Relaxed structures from a DFT study of interstitial Al in Sb2S3 (Pnma)

They can include metastable forms and reference structures, such as a clean host or a free molecule. Learned potentials proposed many of the starting structures, and made any amorphous part.

A periodic cell (AlS36Sb24, charge +1), relaxed in r2SCAN+rVV10 with forces of up to 0.13 eV/Å left:
61
Lattice="0 0 -11.2231 0 -11.4668 0 -11.522 0 0" pbc="T T T"
Sb -7.692 -10.315 -11.216
Sb -9.587 -6.972 -10.487
Sb -5.771 -6.967 -10.487
Sb -1.906 -6.341 -10.537
S -5.816 -1.558 -10.152
S -1.978 -1.432 -10.248
S -9.569 -1.573 -10.133
S -9.63 -9.234 -9.502
S -5.745 -9.226 -9.497
S -1.925 -9.239 -9.334
Sb -3.86 -2.69 -8.902
Sb -11.488 -2.693 -8.829
Sb -7.693 -2.673 -8.765
S -7.686 -6.319 -8.725
S -11.504 -6.165 -8.698
S -3.853 -6.191 -8.698
Al -1.937 -11.319 -8.642
S -3.761 -0.508 -7.497
S -0.099 -0.49 -7.52
S -7.676 -0.519 -7.43
Sb -7.666 -8.309 -7.172
Sb -3.802 -8.229 -7.225
Sb -0.005 -8.211 -7.206
S -9.727 -3.343 -6.781
S -5.658 -3.359 -6.721
S -1.905 -3.461 -6.53
S -9.55 -7.163 -5.912
S -5.774 -7.173 -5.918
S -1.904 -7.142 -5.916
Sb -5.858 -1.151 -5.602
Sb -9.493 -1.14 -5.623
Sb -1.928 -1.29 -5.346
Sb -7.676 -4.678 -4.814
Sb -11.504 -4.55 -4.803
Sb -3.906 -4.539 -4.837
S -7.71 -10.08 -4.603
S -3.874 -10.002 -4.6
S -0.02 -10.001 -4.613
S -7.703 -2.182 -4.145
S -11.483 -2.257 -3.856
S -3.878 -2.25 -3.868
Sb -9.633 -8.923 -3.35
Sb -5.771 -8.906 -3.354
Sb -1.944 -8.894 -3.319
S -1.927 -5.212 -3.131
S -9.467 -5.069 -3.095
S -5.878 -5.053 -3.12
S -1.926 -10.971 -1.88
S -9.59 -10.986 -1.814
S -5.784 -10.964 -1.817
Sb -1.873 -3.292 -1.513
Sb -9.202 -3.014 -1.323
Sb -6.167 -2.96 -1.276
S -11.519 -8.029 -1.101
S -3.854 -8.003 -1.125
S -7.679 -8.055 -0.985
Sb -11.493 -10.277 -0.176
Sb -3.875 -10.26 -0.195
S -0.107 -4.43 -0.203
S -7.673 -4.522 -0.069
S -3.597 -4.405 -0.106

A periodic cell (AlS36Sb24, charge +1), relaxed in r2SCAN+rVV10:
61
Lattice="0 0 -11.2231 0 -11.4668 0 -11.522 0 0" pbc="T T T"
Sb -11.475 -10.274 -11.22
Sb -3.788 -10.334 -11.202
Sb -5.729 -7.004 -10.454
Sb -1.836 -6.931 -10.465
Sb -9.55 -6.904 -10.402
S -9.646 -1.312 -10.262
S -5.854 -1.51 -10.203
S -1.798 -1.452 -10.063
S -1.872 -9.199 -9.482
S -9.57 -9.174 -9.436
S -5.737 -9.24 -9.438
Sb -4.866 -3.804 -9.399
Sb -7.788 -2.447 -9.003
Sb -11.398 -2.523 -8.927
S -7.642 -6.262 -8.686
S -3.755 -6.335 -8.699
S -11.495 -6.232 -8.694
Al -3.132 -2.126 -8.382
S -7.712 -0.502 -7.366
S -11.431 -0.491 -7.333
S -3.866 -0.343 -7.271
Sb -7.627 -8.269 -7.162
Sb -11.474 -8.245 -7.148
Sb -3.775 -8.305 -7.001
S -1.969 -3.237 -6.735
S -9.575 -3.424 -6.471
S -5.786 -3.415 -6.533
S -9.551 -7.156 -5.903
S -5.701 -7.134 -5.889
S -1.857 -7.135 -5.853
Sb -9.596 -1.09 -5.629
Sb -5.748 -1.111 -5.606
Sb -1.867 -1.053 -5.506
Sb -7.677 -4.527 -4.912
Sb -3.842 -4.521 -4.794
Sb -11.454 -4.565 -4.743
S -11.519 -9.994 -4.538
S -7.652 -9.998 -4.549
S -3.828 -9.948 -4.521
S -3.811 -2.217 -3.868
S -7.646 -2.323 -3.769
S -0.055 -2.26 -3.844
Sb -9.577 -8.93 -3.278
Sb -5.763 -8.914 -3.222
Sb -1.882 -8.893 -3.218
S -9.647 -5.186 -3.087
S -5.699 -5.194 -3.124
S -1.92 -5.147 -3.012
S -5.722 -10.976 -1.758
S -1.892 -10.956 -1.763
S -9.557 -10.946 -1.781
Sb -5.845 -3.108 -1.736
Sb -9.603 -3.132 -1.571
Sb -1.84 -3.12 -1.522
S -3.817 -8.078 -0.982
S -11.465 -8.017 -1.008
S -7.642 -8.032 -0.981
S -3.849 -4.372 -0.424
S -7.695 -4.268 -0.4
S -11.486 -4.251 -0.258
Sb -7.646 -10.315 -0.015

A periodic cell (AlS36Sb24, charge +3), relaxed in HSE06 with forces of up to 0.13 eV/Å left:
61
Lattice="0 0 -11.2231 0 -11.4668 0 -11.522 0 0" pbc="T T T"
Sb -7.695 -10.228 -11.135
Sb -9.575 -6.943 -10.503
Sb -5.776 -6.944 -10.508
Sb -1.913 -6.863 -10.448
S -1.948 -1.466 -10.207
S -9.586 -1.534 -10.125
S -5.808 -1.537 -10.133
S -9.604 -9.183 -9.513
S -5.769 -9.184 -9.515
S -1.922 -9.216 -9.308
S -7.682 -6.261 -8.77
S -3.825 -6.273 -8.756
S -0.012 -6.27 -8.756
Sb -11.448 -2.591 -8.835
Sb -7.692 -2.616 -8.838
Sb -3.938 -2.589 -8.844
Al -1.931 -11.333 -8.637
S -3.751 -0.48 -7.465
S -0.111 -0.476 -7.47
S -7.683 -0.565 -7.342
Sb -7.672 -8.211 -7.222
Sb -11.485 -8.197 -7.14
Sb -3.85 -8.195 -7.14
S -9.691 -3.332 -6.659
S -5.676 -3.339 -6.648
S -1.914 -3.417 -6.529
S -9.553 -7.119 -5.915
S -5.787 -7.124 -5.915
S -1.905 -7.134 -5.915
Sb -9.47 -1.166 -5.537
Sb -5.886 -1.166 -5.547
Sb -1.92 -1.273 -5.333
Sb -11.52 -4.56 -4.906
Sb -3.813 -4.563 -4.904
Sb -7.666 -4.609 -4.775
S -7.705 -10.04 -4.559
S -3.868 -9.982 -4.593
S -0.025 -9.978 -4.598
S -7.68 -2.2 -3.967
S -11.517 -2.31 -3.857
S -3.835 -2.317 -3.852
Sb -9.632 -8.942 -3.33
Sb -5.776 -8.937 -3.334
Sb -1.942 -8.912 -3.332
S -1.907 -5.223 -3.163
S -9.542 -5.104 -3.128
S -5.8 -5.107 -3.128
S -1.93 -10.948 -1.858
S -9.609 -10.946 -1.797
S -5.776 -10.943 -1.797
Sb -1.897 -3.251 -1.688
Sb -9.578 -3.202 -1.43
Sb -5.75 -3.197 -1.435
S -7.687 -8.039 -0.992
S -3.813 -8.026 -1.001
S -0.038 -8.034 -1.004
S -7.658 -4.336 -0.263
S -3.794 -4.287 -0.316
S -0.003 -4.306 -0.321
Sb -11.472 -10.323 -0.203
Sb -3.923 -10.316 -0.201

A periodic cell (AlS36Sb24, charge +2, net moment 1 μB), relaxed in HSE06:
61
Lattice="0 0 -11.2231 0 -11.4668 0 -11.522 0 0" pbc="T T T"
Sb -7.695 -10.243 -11.19
Sb -9.607 -6.938 -10.529
Sb -5.785 -6.938 -10.535
Sb -1.935 -6.561 -10.464
S -1.961 -1.506 -10.178
S -9.59 -1.569 -10.107
S -5.794 -1.554 -10.139
S -9.616 -9.167 -9.525
S -5.767 -9.16 -9.52
S -1.924 -9.294 -9.255
Sb -3.923 -2.651 -8.864
S -7.692 -6.258 -8.788
S -3.826 -6.221 -8.754
S -0.016 -6.216 -8.758
Sb -11.442 -2.669 -8.793
Sb -7.683 -2.637 -8.834
Al -1.935 -11.375 -8.592
S -7.665 -0.575 -7.359
S -3.764 -0.568 -7.443
S -0.1 -0.554 -7.447
Sb -11.51 -8.201 -7.207
Sb -7.673 -8.188 -7.209
Sb -3.82 -8.21 -7.215
S -9.684 -3.35 -6.681
S -5.679 -3.37 -6.635
S -1.91 -3.453 -6.518
S -1.905 -7.155 -5.941
S -9.565 -7.116 -5.932
S -5.773 -7.124 -5.937
Sb -9.464 -1.172 -5.561
Sb -5.874 -1.185 -5.549
Sb -1.914 -1.304 -5.33
Sb -11.513 -4.583 -4.869
Sb -3.839 -4.578 -4.887
Sb -7.663 -4.633 -4.766
S -7.708 -10.052 -4.571
S -3.868 -10.002 -4.592
S -0.031 -10 -4.594
S -7.692 -2.211 -3.991
S -11.503 -2.316 -3.861
S -3.833 -2.327 -3.85
Sb -9.647 -8.95 -3.331
Sb -5.77 -8.944 -3.339
Sb -1.949 -8.926 -3.325
S -1.902 -5.233 -3.147
S -9.533 -5.086 -3.106
S -5.806 -5.083 -3.11
S -9.611 -10.938 -1.777
S -5.773 -10.929 -1.778
S -1.933 -10.934 -1.829
Sb -1.886 -3.262 -1.659
Sb -9.537 -3.142 -1.416
Sb -5.787 -3.124 -1.42
S -7.686 -8.032 -1.002
S -3.836 -7.989 -1.045
S -0.02 -8.013 -1.045
S -11.485 -4.293 -0.339
S -7.65 -4.325 -0.264
S -3.817 -4.272 -0.331
Sb -3.892 -10.244 -0.157
Sb -11.497 -10.258 -0.15

A periodic cell (AlS36Sb24, charge +1), relaxed in HSE06 with forces of up to 0.12 eV/Å left:
61
Lattice="0 0 -11.2231 0 -11.4668 0 -11.522 0 0" pbc="T T T"
Sb -7.689 -10.234 -11.173
Sb -1.964 -6.805 -10.592
Sb -9.625 -6.851 -10.486
Sb -5.768 -6.828 -10.482
S -9.66 -1.403 -10.184
S -5.808 -1.436 -10.174
S -1.984 -1.418 -10.217
S -9.575 -9.129 -9.551
S -5.78 -9.137 -9.638
S -1.873 -8.96 -9.37
Sb -0.063 -2.551 -9.063
Sb -7.736 -2.523 -8.926
Sb -3.887 -2.513 -8.941
S -7.643 -6.233 -8.76
S -3.94 -6.227 -8.792
S -11.507 -6.084 -8.848
Al -0.703 -7.86 -7.715
S -7.726 -0.563 -7.384
S -3.878 -0.552 -7.382
S -0.102 -0.635 -7.371
Sb -3.961 -8.214 -7.185
Sb -7.545 -8.155 -7.136
Sb -10.48 -9.527 -6.684
S -9.636 -3.493 -6.642
S -1.968 -3.465 -6.602
S -5.8 -3.44 -6.634
S -2.049 -7.181 -6.043
S -9.476 -7.264 -5.949
S -5.718 -7.053 -5.855
Sb -5.818 -1.193 -5.686
Sb -9.644 -1.278 -5.639
Sb -2.012 -1.22 -5.634
Sb -7.722 -4.566 -4.865
Sb -0.053 -4.576 -4.895
Sb -3.889 -4.529 -4.89
S -3.881 -9.976 -4.599
S -11.503 -10.098 -4.457
S -7.662 -10.003 -4.465
S -7.726 -2.308 -3.916
S -3.897 -2.298 -3.892
S -0.033 -2.343 -3.911
Sb -5.762 -8.897 -3.289
Sb -2.001 -8.889 -3.348
Sb -9.508 -8.88 -3.141
S -9.628 -5.19 -3.136
S -5.81 -5.18 -3.125
S -1.95 -5.184 -3.144
S -5.712 -10.913 -1.766
S -1.913 -10.876 -1.842
S -9.665 -10.919 -1.731
Sb -9.606 -3.187 -1.653
Sb -1.958 -3.173 -1.662
Sb -5.793 -3.207 -1.613
S -7.73 -8.071 -1.1
S -3.779 -8.005 -1.033
S -0.028 -7.963 -1
S -3.852 -4.254 -0.364
S -0.024 -4.207 -0.373
S -7.71 -4.255 -0.345
Sb -3.908 -10.283 -0.137
Sb -11.516 -10.24 -0.081

A periodic cell (AlS36Sb24, charge +3), relaxed in DD-RSH-CAM with forces of up to 0.11 eV/Å left:
61
Lattice="0 0 -11.2231 0 -11.4668 0 -11.522 0 0" pbc="T T T"
Sb -7.695 -10.232 -11.138
Sb -9.576 -6.941 -10.504
Sb -5.775 -6.942 -10.509
Sb -1.914 -6.849 -10.457
S -1.949 -1.466 -10.207
S -9.589 -1.532 -10.128
S -5.808 -1.535 -10.136
S -9.605 -9.185 -9.512
S -5.769 -9.185 -9.514
S -1.921 -9.218 -9.306
S -7.682 -6.258 -8.769
S -3.824 -6.271 -8.756
S -0.015 -6.267 -8.757
Sb -11.451 -2.597 -8.837
Sb -7.693 -2.619 -8.838
Sb -3.937 -2.594 -8.845
Al -1.931 -11.336 -8.637
S -3.752 -0.48 -7.464
S -0.112 -0.477 -7.47
S -7.683 -0.563 -7.343
Sb -7.672 -8.213 -7.222
Sb -11.486 -8.2 -7.14
Sb -3.848 -8.198 -7.14
S -9.688 -3.336 -6.659
S -5.679 -3.344 -6.647
S -1.914 -3.42 -6.53
S -9.552 -7.119 -5.911
S -5.786 -7.124 -5.911
S -1.905 -7.132 -5.911
Sb -9.471 -1.165 -5.535
Sb -5.885 -1.166 -5.545
Sb -1.92 -1.268 -5.337
Sb -11.517 -4.561 -4.906
Sb -3.814 -4.564 -4.904
Sb -7.666 -4.609 -4.777
S -7.706 -10.042 -4.563
S -3.87 -9.984 -4.596
S -0.025 -9.979 -4.603
S -7.68 -2.197 -3.962
S -11.515 -2.308 -3.855
S -3.836 -2.316 -3.85
Sb -9.633 -8.939 -3.33
Sb -5.777 -8.934 -3.336
Sb -1.943 -8.91 -3.333
S -1.906 -5.225 -3.163
S -9.542 -5.106 -3.125
S -5.8 -5.109 -3.126
S -1.93 -10.95 -1.859
S -9.608 -10.951 -1.799
S -5.775 -10.944 -1.799
Sb -1.896 -3.248 -1.693
Sb -9.576 -3.199 -1.428
Sb -5.749 -3.193 -1.433
S -7.686 -8.038 -0.994
S -3.812 -8.023 -1.002
S -0.04 -8.03 -1.004
S -7.657 -4.338 -0.258
S -3.79 -4.286 -0.313
S -0.004 -4.307 -0.319
Sb -11.472 -10.322 -0.199
Sb -3.922 -10.316 -0.197

A periodic cell (AlS36Sb24, charge +2, net moment 1 μB), relaxed in DD-RSH-CAM:
61
Lattice="0 0 -11.2231 0 -11.4668 0 -11.522 0 0" pbc="T T T"
Sb -7.695 -10.247 -11.191
Sb -9.606 -6.937 -10.53
Sb -5.785 -6.936 -10.535
Sb -1.935 -6.561 -10.47
S -1.962 -1.5 -10.183
S -9.592 -1.567 -10.11
S -5.794 -1.552 -10.142
S -9.616 -9.169 -9.524
S -5.766 -9.162 -9.519
S -1.924 -9.288 -9.257
Sb -3.92 -2.653 -8.866
S -7.693 -6.256 -8.786
S -3.824 -6.22 -8.754
S -0.018 -6.215 -8.759
Sb -11.449 -2.673 -8.796
Sb -7.685 -2.64 -8.834
Al -1.935 -11.373 -8.595
S -7.666 -0.572 -7.36
S -3.763 -0.564 -7.444
S -0.102 -0.551 -7.449
Sb -11.509 -8.204 -7.204
Sb -7.673 -8.193 -7.209
Sb -3.819 -8.214 -7.212
S -9.683 -3.354 -6.684
S -5.68 -3.373 -6.637
S -1.91 -3.456 -6.518
S -1.905 -7.154 -5.937
S -9.564 -7.115 -5.928
S -5.772 -7.123 -5.934
Sb -9.465 -1.171 -5.561
Sb -5.874 -1.184 -5.548
Sb -1.914 -1.3 -5.334
Sb -11.51 -4.583 -4.87
Sb -3.84 -4.579 -4.887
Sb -7.663 -4.632 -4.767
S -7.708 -10.052 -4.576
S -3.869 -10.002 -4.596
S -0.033 -10.001 -4.598
S -7.692 -2.207 -3.985
S -11.501 -2.313 -3.859
S -3.835 -2.325 -3.848
Sb -9.648 -8.947 -3.332
Sb -5.771 -8.94 -3.34
Sb -1.95 -8.923 -3.327
S -1.901 -5.235 -3.148
S -9.532 -5.089 -3.103
S -5.805 -5.086 -3.107
S -9.611 -10.942 -1.78
S -5.772 -10.931 -1.78
S -1.933 -10.937 -1.831
Sb -1.885 -3.26 -1.663
Sb -9.534 -3.141 -1.41
Sb -5.788 -3.122 -1.415
S -7.686 -8.031 -1.003
S -3.833 -7.986 -1.045
S -0.022 -8.012 -1.045
S -11.491 -4.298 -0.334
S -7.649 -4.33 -0.257
S -3.806 -4.275 -0.324
Sb -3.893 -10.246 -0.156
Sb -11.497 -10.262 -0.149

A periodic cell (AlS36Sb24, charge +1), relaxed in DD-RSH-CAM with forces of up to 0.11 eV/Å left:
61
Lattice="0 0 -11.2231 0 -11.4668 0 -11.522 0 0" pbc="T T T"
Sb -7.688 -10.238 -11.175
Sb -1.966 -6.802 -10.593
Sb -9.623 -6.85 -10.489
Sb -5.767 -6.827 -10.484
S -9.66 -1.401 -10.188
S -5.809 -1.436 -10.177
S -1.986 -1.416 -10.221
S -9.575 -9.131 -9.551
S -5.779 -9.139 -9.636
S -1.873 -8.96 -9.367
Sb -0.065 -2.554 -9.069
Sb -7.737 -2.527 -8.926
Sb -3.888 -2.517 -8.943
S -7.643 -6.23 -8.759
S -3.939 -6.223 -8.79
S -11.508 -6.079 -8.848
Al -0.703 -7.856 -7.716
S -7.727 -0.562 -7.385
S -3.878 -0.551 -7.383
S -0.102 -0.634 -7.372
Sb -3.959 -8.217 -7.183
Sb -7.546 -8.157 -7.133
Sb -10.481 -9.532 -6.686
S -9.636 -3.497 -6.643
S -1.967 -3.467 -6.603
S -5.8 -3.443 -6.634
S -2.045 -7.178 -6.041
S -9.479 -7.263 -5.946
S -5.716 -7.052 -5.85
Sb -5.818 -1.191 -5.685
Sb -9.644 -1.278 -5.639
Sb -2.013 -1.219 -5.632
Sb -7.721 -4.569 -4.866
Sb -0.053 -4.578 -4.896
Sb -3.889 -4.531 -4.89
S -3.881 -9.978 -4.604
S -11.501 -10.105 -4.454
S -7.663 -10.006 -4.468
S -7.725 -2.307 -3.915
S -3.897 -2.295 -3.891
S -0.034 -2.342 -3.91
Sb -2.001 -8.888 -3.35
Sb -5.763 -8.894 -3.291
Sb -9.51 -8.877 -3.141
S -9.627 -5.19 -3.134
S -5.81 -5.182 -3.123
S -1.95 -5.185 -3.142
S -5.712 -10.916 -1.768
S -1.914 -10.878 -1.842
S -9.664 -10.92 -1.731
Sb -9.605 -3.183 -1.652
Sb -1.958 -3.169 -1.662
Sb -5.793 -3.204 -1.612
S -7.729 -8.069 -1.102
S -3.782 -8.003 -1.035
S -0.029 -7.961 -1.002
S -3.851 -4.255 -0.36
S -0.024 -4.208 -0.37
S -7.709 -4.256 -0.341
Sb -3.909 -10.283 -0.135
Sb -11.517 -10.24 -0.077

A periodic cell (AlS36Sb24, charge +1), relaxed in HSE06 with forces of up to 0.17 eV/Å left:
61
Lattice="0 0 -11.2231 0 -11.4668 0 -11.522 0 0" pbc="T T T"
Sb -11.477 -10.264 -11.213
Sb -3.784 -10.315 -11.201
Sb -5.73 -7.005 -10.456
Sb -1.833 -6.95 -10.462
Sb -9.546 -6.922 -10.408
S -5.87 -1.521 -10.179
S -9.638 -1.314 -10.243
S -1.79 -1.456 -10.045
S -9.569 -9.168 -9.455
S -1.869 -9.195 -9.492
S -5.726 -9.22 -9.45
Sb -4.877 -3.775 -9.414
Sb -7.8 -2.429 -8.979
Sb -11.395 -2.489 -8.918
S -3.748 -6.356 -8.723
S -11.49 -6.261 -8.714
S -7.645 -6.277 -8.705
Al -3.141 -2.143 -8.382
S -11.431 -0.513 -7.303
S -7.715 -0.524 -7.339
S -3.866 -0.366 -7.256
Sb -11.472 -8.228 -7.154
Sb -7.629 -8.242 -7.17
Sb -3.772 -8.278 -7.038
S -1.965 -3.226 -6.73
S -9.576 -3.407 -6.454
S -5.789 -3.398 -6.53
S -9.554 -7.163 -5.921
S -5.699 -7.145 -5.912
S -1.856 -7.149 -5.878
Sb -9.597 -1.096 -5.623
Sb -5.733 -1.123 -5.609
Sb -1.881 -1.073 -5.499
Sb -7.678 -4.505 -4.934
Sb -3.84 -4.509 -4.791
Sb -11.451 -4.549 -4.737
S -11.513 -9.989 -4.514
S -7.651 -9.989 -4.532
S -3.827 -9.946 -4.504
S -3.811 -2.229 -3.882
S -7.638 -2.343 -3.774
S -0.066 -2.271 -3.848
Sb -9.574 -8.948 -3.267
Sb -5.759 -8.939 -3.219
Sb -1.886 -8.92 -3.214
S -5.687 -5.17 -3.15
S -9.652 -5.171 -3.109
S -1.926 -5.125 -3.03
S -9.55 -10.922 -1.752
S -5.722 -10.955 -1.739
S -1.893 -10.938 -1.741
Sb -5.858 -3.133 -1.746
Sb -9.609 -3.159 -1.587
Sb -1.837 -3.141 -1.525
S -3.818 -8.084 -0.965
S -11.465 -8.034 -0.99
S -7.638 -8.04 -0.965
S -3.852 -4.356 -0.419
S -7.699 -4.267 -0.424
S -11.488 -4.243 -0.276
Sb -7.641 -10.296 -0.015

A periodic cell (AlS36Sb24, charge +1), relaxed in DD-RSH-CAM with forces of up to 0.17 eV/Å left:
61
Lattice="0 0 -11.2231 0 -11.4668 0 -11.522 0 0" pbc="T T T"
Sb -11.478 -10.267 -11.213
Sb -3.784 -10.318 -11.2
Sb -5.732 -7.004 -10.457
Sb -1.832 -6.948 -10.464
Sb -9.546 -6.921 -10.409
S -5.866 -1.521 -10.183
S -9.641 -1.313 -10.248
S -1.794 -1.455 -10.048
S -9.569 -9.171 -9.454
S -1.87 -9.196 -9.492
S -5.727 -9.224 -9.449
Sb -4.874 -3.781 -9.412
Sb -7.798 -2.432 -8.983
Sb -11.397 -2.494 -8.919
S -3.749 -6.354 -8.722
S -11.49 -6.258 -8.713
S -7.645 -6.275 -8.703
Al -3.142 -2.138 -8.381
S -11.432 -0.512 -7.305
S -7.715 -0.524 -7.34
S -3.865 -0.361 -7.256
Sb -11.471 -8.231 -7.153
Sb -7.628 -8.245 -7.169
Sb -3.771 -8.28 -7.031
S -1.966 -3.225 -6.731
S -9.576 -3.41 -6.457
S -5.789 -3.402 -6.531
S -9.553 -7.162 -5.918
S -5.698 -7.143 -5.907
S -1.854 -7.146 -5.873
Sb -9.598 -1.096 -5.621
Sb -5.735 -1.123 -5.607
Sb -1.881 -1.068 -5.498
Sb -7.679 -4.509 -4.931
Sb -3.839 -4.507 -4.796
Sb -11.45 -4.548 -4.738
S -11.514 -9.991 -4.519
S -7.652 -9.991 -4.536
S -3.828 -9.945 -4.508
S -3.811 -2.225 -3.88
S -7.639 -2.34 -3.773
S -0.064 -2.267 -3.847
Sb -9.575 -8.946 -3.268
Sb -5.761 -8.935 -3.219
Sb -1.886 -8.917 -3.214
S -5.688 -5.171 -3.151
S -9.65 -5.173 -3.107
S -1.925 -5.125 -3.03
S -9.55 -10.924 -1.754
S -5.721 -10.959 -1.741
S -1.893 -10.941 -1.744
Sb -5.856 -3.129 -1.746
Sb -9.608 -3.154 -1.585
Sb -1.837 -3.139 -1.523
S -3.818 -8.083 -0.966
S -11.464 -8.032 -0.991
S -7.639 -8.039 -0.967
S -3.854 -4.362 -0.421
S -7.697 -4.268 -0.42
S -11.487 -4.244 -0.271
Sb -7.641 -10.299 -0.014
